First-principles data

According to DFT-r2SCAN, SrAgSn [Pnma] has a ΔEf of -0.55 eV per atom. At the an optimally tuned hybrid (PBE-based, with a spin-orbit correction) level, Zn4Se3S [R3m] shows a theoretical energy difference ΔEg between the smallest direct and fundamental band gaps using the optimally tuned (OT) hybrid of 0.00 eV. At the DFT-r2SCAN level, UNiAs2 [P4/nmm] shows a max. atomic moment of 2.18 μ_B, a magnetization of 0.00 T, an absolute DOS spin polarization at EF of 0.00 % and a ferromagnetic stabilization energy relative to the lowest competing magnetic order of -12 meV per magnetic atom. At the DFT-r2SCAN level, the Ba2CuSn3(111) surface [Fmmm] shows an E_vac − EF of 3.11 eV. At the DFT-r2SCAN level, the TaBeB(11-21) surface [P-6m2] shows a specific surface energy of 3.93 J/m^2. At the DFT-r2SCAN level, the Sm2C2Te(31-1) surface [C2/c] shows a specific surface energy of 0.58 J/m^2. At the the study of a defect (r2SCAN, against HSE06's band edges, with one trapped carrier's self-interaction removed) level, zinc incorporated on the aluminum sublattice in AlN [Fm-3m] shows an energy of formation of the defect with the Fermi energy at the gap centre, in the growth limit that favours it of 0.74 eV. According to RPBE, the (013) surface of In2AsTe3 [Immm] (remark: perhaps lowered by a distortion) has a specific surface energy of 0.00 J/m^2. According to DFT-r2SCAN, a neutral mercury-site vacancy in CaHgO2 [R-3m] has a vacancy-induced Δμ_tot of 0.00 μ_B. At the the study of doping limits (r2SCAN+rVV10, against HSE06's band edges) level, InSiS3 [P-31m] shows an E_CBM − E_pin for n-type doping of -0.24 eV. In experiments on Pt2Si (I4/mmm), the volume is 15.49 Å³/atom (diffraction). According to DFT-PBEsol, Pt2Si [I4/mmm] has a volume of 15.3 Å3/atom. According to r2SCAN+rVV10, Co2Ta9S6 [P-62m] has a shear elastic modulus of 65 GPa and an elastic modulus of 170 GPa.